Calculated properties

| crystal | symmetry | case | experimental value | method | volume per atom [A^3/atom] |
|---|---|---|---|---|---|
| CuV₂ZrN | P4/mmm | - | - | mBEEF | 13.4 |
| GaIn₃AsP₃ | Pm | - | - | PET-OMAD-S+D3(BJ) (machine-learned potential) | 23.9 |
| BiSnCaBa | Pmmm | - | - | HSE06 | 33.8 |
| Al₅P₂As₂Sb | Imm2 | at 4 GPa | - | PET-OMAD-S (machine-learned potential) | 21.8 |
| Ga₂AlAg₃O₆ | C2/m | - | - | r2SCAN | 11.7 |
| Cd₃HgSTe₃ | P3m1 | - | - | Stillinger-Weber (force field) | 31.4 |
| HgAgNaSiSeTe₃ | P1 | - | - | PBEsol | 29.2 |
| Rh₂RuTi₃ | P4/mmm | - | - | HSE06 | 14.5 |
| Ga2Al2BSb5 | R3m | - | - | PBEsol | 26.6 |
| BaPtF6 | R-3m | - | - | r2SCAN | 14.7 |
| BaYAgSe3 | Cmcm | - | volume = 26.36 Å³/atom (diffraction) | PBEsol | 25.9 |
| xenotime-type gadolinium(III) arsenate | - | - | - | SOGGA | 13.5 |
| Al₂ZnSrO₅ | C2 | - | - | r2SCAN | 12.1 |
| HfZrS2Te2 | P-3m1 | +0.5% biaxial strain in the (0001) plane | - | rVV10 | 27.0 |
| AuPdRhLa | Pmmm | - | - | TPSS | 18.7 |
| HfCdCu₂Se₂Te₂ | Fmm2 | under biaxial strain of -0.5% in the (001) plane | - | LDA | 25.2 |